Calculated properties

formula	space group	method	calculated energy gap [eV]	lab value
β-tantalum oxynitride	-	DD-r2SCANH with spin-orbit coupling	3.22	band gap = 2.4 eV (powder, diffuse reflectance)
KTeS3	P-1, triclinic	hybrid DFT (HSE06)	2.20	-
SrGa2As2	P2/m, monoclinic	hybrid DFT (HSE06)	0.83	-
Pb7MnGa16Te16Se16	C2, monoclinic	HSEsol	1.87	-
Sr7Mg16CdP16	Cm, monoclinic	r2SCANh	1.89	-
BaSi4O9	P321, trigonal	an optimally tuned hybrid with spin-orbit coupling	8.21	-
Zn15SnO16	Cm	B3LYP	2.19	-
Ga2AlAs3	I-4m2	hybrid DFT (HSE06)	1.82	-
PdZn4	I4/m	DFT (r2SCAN)	0.00	-
LaBiOTe2	P4/nmm, tetragonal	hybrid DFT (HSE06)	0.94	-
Sc4Ti3O12	P-1, triclinic	hybrid DFT (HSE06)	4.53	-
Cu6Zn3Sn3Se4S8	Cm, monoclinic	hybrid DFT (HSE06)	1.02	-